First-principles data

## B2 YMg (Pm-3m)
DFT (PBEsol) results
remark: without LO-TO splitting
highest optical phonon frequency at Γ: 229 1/cm

## Ga3AlN4 (I-42m)
DFT (PBEsol) results
remark: without LO-TO splitting
highest optical phonon frequency at Γ: 701 1/cm

## WMoC (I-4m2)
r2SCAN meta-GGA results
remark: without LO-TO splitting
highest optical phonon frequency at Γ: 749 1/cm

## ScInN2 (P3m1)
rev-vdW-DF2 results
atomic volume: 15 Å³ per atom

## MoZr3N4 (P-6m2), on the lattice of HfZr3N4
r2SCAN meta-GGA results
calculated E_gap: 0.0 eV

## tetra-auricupride (AuCu)
r2SCAN meta-GGA results
enthalpy of formation: -0.1 eV/atom
experiment: formation enthalpy = -18 kJ/mol (at 320 K, by liquid tin solution calorimetry)

## Na3As-type Li3P, +2% biaxial strain in the (0001) plane, other dimensions held
DFT (PBEsol) results
avg. NN distance rNN: 2.487 angstrom
minimum distance from P to its nearest neighbors: 2.474 angstrom
longest P–X distance (X = first-shell neighbor): 2.773 angstrom

## CaF2 (Fm-3m)
PBEsol+D3 results
atomic volume: 13 Å³ per atom
experiment: volume = 13.58 Å³/atom (diffraction)

## InAlPAs (P3m1), -0.75% biaxial strain in the (0001) plane
PBE+D3(BJ) results
atomic volume: 24 Å³ per atom

## osbornite (TiN)
DFT (PBEsol) results
mean density of states in a window of roughly ±0.4 eV centred on EF: 0.407 states/eV per atom
Hill shear modulus: 204.8 GPa
isotropic Young's modulus in the Voigt–Reuss–Hill (VRH) scheme: 500.6 GPa
single-crystal elastic constant C11: 660.6 GPa
single-crystal elastic constant C12: 119.6 GPa
single-crystal elastic constant C44: 169.8 GPa
experiment: shear modulus = 192 GPa (cubic), Young's modulus = 440 GPa, C11 = 625 GPa (cubic), C12 = 165 GPa (cubic), C44 = 163 GPa (cubic)

## Ti (P6/mmm)
PET-OMAD-S (machine-learned potential) results
remark: without LO-TO splitting
highest optical phonon frequency at Γ: 204 1/cm

## CdIrSi3 (I4mm)
PET-MAD-S 1.6 (machine-learned potential) results
bulk modulus B: 124 GPa

## ScGaN2 (P3m1)
DFT (PBEsol) results
bulk modulus B: 157 GPa

## GaAl2NP2 (P3m1), -2.25% biaxial strain in the (0001) plane, other dimensions held
PBE0 results
calculated minimum direct band gap: 1.569 eV

## In2AlN3 (Imm2)
DFT (PBEsol) results
remark: doubtful
hole eff. mass (directional harmonic avg.): 0.211 m₀

## Zn2SSe (P-4m2), +1.5% biaxial strain in the (001) plane
PET-OMAD-S (machine-learned potential) results
atomic volume: 21 Å³ per atom

## ZrVC2 (P4/mmm)
DFT-LDA results
θD from elastic constants: 808.5 K

## RuCuAl2 (P4/mmm)
MACE-MPA-0 (machine-learned potential) results
remark: without LO-TO splitting
highest optical phonon frequency at Γ: 357 1/cm

## B2 CoAl (Pm-3m), -1% biaxial strain in the (001) plane
DFT (PBEsol) results
atomic volume: 11 Å³ per atom

## MgGeN2 (P3m1), +1.5% biaxial strain in the (0001) plane
r2SCAN meta-GGA results
remark: doubtful
hole eff. mass (directional harmonic avg.): 0.511 m₀

## Mg3BPb (Pm-3m)
DFT (PBEsol) results
atomic volume: 20 Å³ per atom

## chalcopyrite CuInSe2 (I-42d)
DFT (PBEsol) results
bulk modulus B: 63 GPa
experiment: bulk modulus = 48 GPa (chalcopyrite)

## AgAlS2 (P3m1), +1.5% uniaxial strain along [0001]
r2SCAN meta-GGA results
elastic strain energy: 2.061 meV/atom
applied uniaxial stress (σ > 0 for tension): 2.438 GPa

## ScInAlN3 (P3m1)
SevenNet-0 (machine-learned potential) results
atomic volume: 11 Å³ per atom